{"formula": "CoPdO₂", "sg": "R-3m", "case": "at the lattice parameters of RhPdO₂", "xc": "r2SCAN meta-GGA", "phonon resistivity ρph perpendicular to c at T = 300 K [μΩ cm]": 11.66, "phonon-limited resistivity along the c axis at 300 K [μΩ cm]": 1032, "EPC constant λ": 0.137, "electronic MFP λe (T = 300 K) [nm]": 15.36, "experiment": "unstrained CoPdO2 (R-3m): resistivity 1070 μΩ cm (single crystal, along c, 300 K); unstrained CoPdO2 (delafossite, R-3m): resistivity 2 μΩ cm (in the basal plane, 298 K)"}
{"formula": "KAgB2O4", "sg": "Cm", "xc": "MVS", "effective mass of electrons [m0]": 0.78}
{"formula": "Ca₂HfZrSbP₃", "sg": "Pm", "xc": "LAK", "remark": "doubtful: it includes the strain energy of another functional's geometry", "ΔE_mix vs. P2/m Ca₂HfZrSb₄ and P2/m Ca₂HfZrP₄ [meV per atom]": 54.64}
{"formula": "Y5N4", "sg": "R-3m", "xc": "rev-vdW-DF2", "remark": "doubtful: it includes the strain energy of another functional's geometry", "E_f [eV atom⁻¹]": -1.7}
{"formula": "Al₃BP₃Sb", "sg": "Amm2", "xc": "r2SCAN meta-GGA", "remark": "without LO-TO splitting", "highest Γ-point phonon frequency [cm-1]": 587}
{"formula": "Sr2Ca", "sg": "R-3m", "xc": "HSE06 hybrid DFT", "average volume per atom [A^3/atom]": 53}
{"formula": "SrPbSO₆", "sg": "P312", "case": "at the lattice parameters of CaPbSO₆", "xc": "MACE-MPA-0+D3(BJ) (machine-learned potential)", "remark": "without LO-TO splitting", "highest Γ-point phonon frequency [cm-1]": 691}
{"formula": "Ca₂CrMoO₈", "sg": "I-4m2", "xc": "r2SCAN meta-GGA", "E_f [eV atom⁻¹]": -2.6}
{"formula": "ordered SrSe₀.₅Te₀.₅", "sg": "R-3m", "xc": "MACE-MPA-0+D3(BJ) (machine-learned potential)", "E_f [eV atom⁻¹]": -1.9}
{"formula": "ZrNiCuAl", "sg": "P-6m2", "xc": "r2SCAN meta-GGA", "average volume per atom [A^3/atom]": 15}
{"formula": "Co₂B", "sg": "I4/mcm", "case": "(001) plane strained biaxially by -0.8%", "xc": "r2SCAN meta-GGA", "wavenumber of the lowest-lying optical phonon at the Brillouin zone centre (negative if imaginary) [cm-1]": 143.4}
{"formula": "Ba₂SrSc₄O₉", "sg": "R-3m", "xc": "SevenNet-0 (machine-learned potential)", "B0 [GPa]": 120}